DFT results

With r2SCAN meta-GGA, we obtain for ScV₄C₄H (No. 87) a shear modulus of 157 GPa and an elastic modulus (E) of 382 GPa. Experiment gives TeO2 (P41212) a Young's modulus of 45 GPa. Experiment gives TeO2 (paratellurite, P41212) a shear modulus of 20.4 GPa (298 K, isotropic average). Calculations on β-tellurium dioxide with r2SCAN meta-GGA yield a shear modulus of 26 GPa and an elastic modulus (E) of 64 GPa. With r2SCAN+rVV10, we obtain for Dy₅Se₆S (No. 12) a shear modulus of 38 GPa and an elastic modulus (E) of 98 GPa. With r2SCAN meta-GGA, we obtain for LiNi₇O₈ (No. 65) a shear modulus of 98 GPa and an elastic modulus (E) of 253 GPa. With r2SCAN meta-GGA, we obtain for Ca₂Bi₂O₅ (No. 2) a shear modulus of 27 GPa and an elastic modulus (E) of 69 GPa. With r2SCAN+rVV10, we obtain for Al₄GeSiTe₂ (No. 121) a shear modulus of 33 GPa and an elastic modulus (E) of 84 GPa. Measurements on VSi2 (P6422) find a shear modulus of 142 GPa and a Young's modulus of 342.6 GPa (single crystal, Hill average of measured single-crystal elastic constants). With DFT (PBEsol), we obtain for hexagonal vanadium disilicide a shear modulus of 156 GPa and an elastic modulus (E) of 367 GPa. With DFT (PBEsol), we obtain for Cs₆HgTl₆Ge₆ (No. 148) a shear modulus of 3 GPa and an elastic modulus (E) of 8 GPa. With DFT-LDA, we obtain for InGeTe2 (R-3m) a shear modulus of 22 GPa and an elastic modulus (E) of 58 GPa. Calculations on Er₂Mo₂O₇ (No. 88) with r2SCAN+U yield a shear modulus of 96 GPa and an elastic modulus (E) of 248 GPa. Calculations on InPS (Pnma) with r2SCAN+rVV10 yield a shear modulus of 20 GPa and an elastic modulus (E) of 49 GPa. With r2SCAN meta-GGA, we obtain for Ti₆HgB₈C (No. 160) a shear modulus of 152 GPa and an elastic modulus (E) of 370 GPa. With r2SCAN meta-GGA, we obtain for Cu₂MgGeO₄ (No. 12) a shear modulus of 65 GPa and an elastic modulus (E) of 171 GPa. With r2SCAN+rVV10, we obtain for Pb₇Sb₂F₂₀ (No. 44) a shear modulus of 22 GPa and an elastic modulus (E) of 58 GPa. Calculations on Mn₂Ni₈Ga₃Al₂Si (No. 160) with r2SCAN meta-GGA yield a shear modulus of 46 GPa and an elastic modulus (E) of 126 GPa. Calculations on YMg₄Nb₃ (No. 123) with r2SCAN meta-GGA yield a shear modulus of 34 GPa and an elastic modulus (E) of 84 GPa. With r2SCAN+U, we obtain for Cr₂TiV₂O₁₀ (No. 11) a shear modulus of 69 GPa and an elastic modulus (E) of 176 GPa. Calculations on Tc2CuIn8 (P4/mmm) with DFT (PBEsol) yield a shear modulus of 50 GPa and an elastic modulus (E) of 127 GPa. With r2SCAN meta-GGA, we obtain for TiPtPb (F-43m) a shear modulus of 47 GPa and an elastic modulus (E) of 127 GPa. Calculations on Na₂CdSiO₄ (No. 7) with r2SCAN meta-GGA yield a shear modulus of 27 GPa and an elastic modulus (E) of 72 GPa. Calculations on La₂YGa₃Al₂O₁₂ (No. 142) with r2SCAN meta-GGA yield a shear modulus of 90 GPa and an elastic modulus (E) of 230 GPa. With r2SCAN meta-GGA, we obtain for TiW₁₈O₃₈ (No. 12) a shear modulus of 141 GPa and an elastic modulus (E) of 363 GPa. With r2SCAN meta-GGA, we obtain for Mg₂ZnIn₂GaAs₃Se₃ (No. 25) a shear modulus of 26 GPa and an elastic modulus (E) of 67 GPa. Calculations on AlTi₄Si₂N₈ (No. 160) with DFT (PBEsol) yield a shear modulus of 95 GPa and an elastic modulus (E) of 227 GPa. With r2SCAN meta-GGA, we obtain for La2IrSi3 (P6/mmm) a shear modulus of 65 GPa and an elastic modulus (E) of 161 GPa. Calculations on Dy₉H₁₁S₈ (No. 166) with r2SCAN+rVV10 yield a shear modulus of 70 GPa and an elastic modulus (E) of 169 GPa. Calculations on Zn₄(NH₂)₄ClF₃ (No. 8) with r2SCAN meta-GGA yield a shear modulus of 4.9 GPa and an elastic modulus (E) of 12.6 GPa. Calculations on NbTcGa2Al8 (P312) with r2SCAN meta-GGA yield a shear modulus of 91 GPa and an elastic modulus (E) of 219 GPa. With r2SCAN meta-GGA, we obtain for ScHfB₄ (No. 191) a shear modulus of 231 GPa and an elastic modulus (E) of 515 GPa. Calculations on LiFe₂CrV₂O₈ (No. 20) with r2SCAN+U yield a shear modulus of 68 GPa and an elastic modulus (E) of 181 GPa. Calculations on Sr₄Mg₈In₃Ga₃Al₂N₁₆ (No. 8) with r2SCAN meta-GGA yield a shear modulus of 69 GPa and an elastic modulus (E) of 175 GPa. With r2SCAN+rVV10, we obtain for Cu₂HgSnTe₃S (No. 8) a shear modulus of 21 GPa and an elastic modulus (E) of 55 GPa.